First-principles data

formula  space group  system  method  remark  result  lab value
PtNiO2  R-3m  (11-20)-oriented surface, slab thickness = 4.3 Å  HSE06  not the ground state  calculated E_gap 0.0 eV  -
CdZn4SeTe4  Cm  Sb-on-Cd substitution (Sb_Cd), 1/5 substitution  HSE06  -  ΔE_sub 2.9 eV  -
Ca4AgCuN2  Amm2  -  r²SCAN  -  unit-cell edge length a 4.847 Å; lattice constant b 3.551 Å; unit cell dimension c 18.23 Å; crystal density 3.806 g/cm^3; nearest-neighbor distance averaged over all atoms 2.475 Å; shortest interatomic distance 2.383 Å  -
ScSiSe3  R-3  -  HSE06+D3(BJ)  -  electron effective mass m* 0.74 m₀  -
Au6In  R-3  -  r²SCAN  -  mean atomic volume 18 A^3/atom  -
CoCu3Al4  P4/mmm  (110) surface, 8.2 Å film  PBEsol  -  mean density of states in a window of roughly ±0.2 eV centred on E_F 0.369 states/eV per atom; spin polarisation in the vicinity of the Fermi level -17.15 %; largest atomic spin magnetic moment 0.397 μ_B  -
In7GaSe5S3  -  sheet  PBEsol  -  calculated maximum gap around the Fermi energy 1.687 eV; calculated energy gap between occupied and unoccupied states 1.687 eV  -
Zr3S2Se4  C2/m  -  r2SCAN+D3(BJ)  -  directionally averaged hole effective mass (harmonic mean) 0.502 m₀  -
UO2F2  R-3m  2D sheet, 1-layer  r2SCAN+rVV10+SOC  -  electron affinity 6.8 eV  -
SrPbSn2O6  I-42m  -  rSCAN  -  mean atomic volume 13 A^3/atom  -
Ta2V2CN3  P3m1  -  PBEsol  -  mean density of states in a window of roughly ±0.4 eV centred on E_F 0.673 states/eV per atom  -
Ba2MgAu6Si  R-3m  In-on-Au substitution (In_Au), 1/18 substitution  r²SCAN  -  mean density of states in a window of roughly ±0.4 eV centred on E_F 0.399 states/eV per atom  -
Ga2AlN3  C2221  (110)-oriented surface, slab thickness = 12.7 Å  r²SCAN  -  nearest-neighbor distance averaged over all atoms 1.877 Å; extent of the slab's atomic coordinates along the surface normal 12.13 Å; shortest interatomic distance 1.797 Å  -
Mg9Si5  P63/m  Mn-on-Mg substitution (Mn_Mg) (4-fold site), 1/18 substitution  r²SCAN  -  ΔE_sub 0.2 eV  -
Pt5Cu6Zn  Immm  (001) surface, 11.4 Å film  vdW-DF3-opt2  -  mean density of states in a window of roughly ±0.2 eV centred on E_F 0.563 states/eV per atom  -
Mg4AlGa3S10  Cm  -  MACE-MPA-0+D3(BJ) (machine-learned potential)  -  mean atomic volume 20 A^3/atom  -
Cd2HgS2Te  Imm2  neutral Cd vacancy defect (v_Cd), 30-atom supercell  MS2  -  calculated maximum gap around the Fermi energy 0.667 eV; calculated energy gap between occupied and unoccupied states 0.000 eV  -
LaYAl2  P4/mmm  (110) surface, 5.2 Å film  r²SCAN  -  mean density of states in a window of roughly ±0.2 eV centred on E_F 0.740 states/eV per atom  -
InCrS3  -  neutral Cr antisite on the In site (Cr_In) in a sheet, 20-atom supercell  PBEsol  -  total magnetic moment per cell 15 μ_B; largest atomic spin magnetic moment 2.791 μ_B  -
Y2RuPt3Ga4  P-4m2  neutral Ru-on-Pt antisite (5-fold site), 40-atom cell  r²SCAN  -  mean density of states in a window of roughly ±0.4 eV centred on E_F 0.477 states/eV per atom  -
BaMgS2  Pnma  (100) surface, 10.7 Å film  PBEsol  -  surface energy 0.6 J/m^2  -
Y2SiSe  I41/amd  -  MACE-MPA-0 (machine-learned potential)  -  lowest zone-center optical phonon frequency (negative if imaginary) 83.02 cm^-1  -
YSc2GaO  Cmcm  -  HSE06  -  mean atomic volume 18 A^3/atom  -
Rb2GeCl4Br2  I4/mmm  neutral Ge vacancy defect (v_Ge), 36-atom supercell  HSE06  -  calculated maximum gap around the Fermi energy 2.132 eV; calculated energy gap between occupied and unoccupied states 2.132 eV; total magnetic moment per cell 4 μ_B; largest atomic spin magnetic moment 0.751 μ_B  -
InGaAl2Sb4  Amm2  Zn substituting for Ga (site 2 of 2), 1 in 4  PBEsol  -  ΔE_sub 0.5 eV  -
In4Sn3O12  P1  Mg-on-In substitution (Mg_In) (site 3 of 4), 1/8 substitution  r2SCAN+D3(BJ)  doubtful  calculated maximum gap around the Fermi energy 1.587 eV  In4Sn3O12 (alloy, R-3): optical gap 3.8 eV (film, UV absorption edge)
Ca2AlBiO6  P21/c  -  r2SCAN0  doubtful  calculated maximum gap around the Fermi energy 4.264 eV  -
Sn3Si5C2Ge6  P1  neutral H interstitial (H_i), 32-atom supercell  LDA  -  calculated energy gap between occupied and unoccupied states 0.000 eV  -
CaSc4NiO8  R3m  neutral Ni vacancy, 56-atom cell  r²SCAN  -  total magnetic moment per cell 4 μ_B; largest atomic spin magnetic moment 1.660 μ_B  -
AgZnPS4  I-4  -  WC  -  Debye temperature (elastic) 240.3 K  -
NiCu2Al  Cm  neutral Al vacancy defect (v_Al), supercell size: 36 atoms, reference: pure elements  HSE06  doubtful: it includes the strain energy of another functional's geometry  formation energy E_f 1.2 eV  -
LaPd3S4  Pm-3n  neutral S-on-Pd antisite, 32-atom cell, from the pure elements  optB88-vdW  doubtful: it includes the strain energy of another functional's geometry  formation energy E_f 1.2 eV  -